Simulation summary

Rh₃Ti₂Sc [#123] by r²SCAN → shear elastic modulus 53.3 GPa, Young's modulus E 144 GPa, Poisson ratio (ν) 0.36, density 8.07 g/cm³, bulk modulus B 167 GPa, universal anisotropic index 0.18
LaY4As5 [C2/m] by r2SCAN+rVV10 → shear elastic modulus 54.3 GPa, Young's modulus E 133 GPa, Poisson ratio (ν) 0.22, density 5.67 g/cm³, bulk modulus B 80.5 GPa, universal anisotropic index 0.58
SnSrS₃ [#148] by r2SCAN+rVV10 → shear elastic modulus 20.0 GPa, Young's modulus E 53.9 GPa, Poisson ratio (ν) 0.35, density 3.92 g/cm³, bulk modulus B 57.6 GPa, universal anisotropic index 1.1
DyFe4Al8 [I4/mmm] by r²SCAN → shear elastic modulus 89.4 GPa, Young's modulus E 215 GPa, Poisson ratio (ν) 0.20, density 5.27 g/cm³, bulk modulus B 119 GPa, universal anisotropic index 0.28
RhPdMnSe₄ [#8] by r²SCAN → shear elastic modulus 27.9 GPa, Young's modulus E 73.4 GPa, Poisson ratio (ν) 0.32, density 6.90 g/cm³, bulk modulus B 64.3 GPa, universal anisotropic index 0.36
NiAs-type BeSe by r²SCAN → shear elastic modulus 21.4 GPa, Young's modulus E 59.5 GPa, Poisson ratio (ν) 0.39, density 4.92 g/cm³, bulk modulus B 92.5 GPa, universal anisotropic index 7.9 [measured: BeSe (sphalerite, F-43m): density = 4.315 g/cm³; BeSe (zinc blende (B3), F-43m): bulk modulus = 92.2 GPa (powder, 300 K)]
ReDy₂B₆ [#55] by r²SCAN → shear elastic modulus 195 GPa, Young's modulus E 449 GPa, Poisson ratio (ν) 0.15, density 9.85 g/cm³, bulk modulus B 216 GPa, universal anisotropic index 0.05
AuEuSb [#194] by r2SCAN+rVV10 → shear elastic modulus 31.5 GPa, Young's modulus E 80.4 GPa, Poisson ratio (ν) 0.28, density 9.93 g/cm³, bulk modulus B 53.5 GPa, universal anisotropic index 0.53